Calculated properties

Crystal	Space group	Functional	V/N [A^3/atom]	observed
tetragonal Ti2PdSi2	P4/mbm, tetragonal	r2SCAN	14.7	-
GaAs	I4mm	LDA	19.5	GaAs (F-43m): volume 22.59 Å³/atom (diffraction)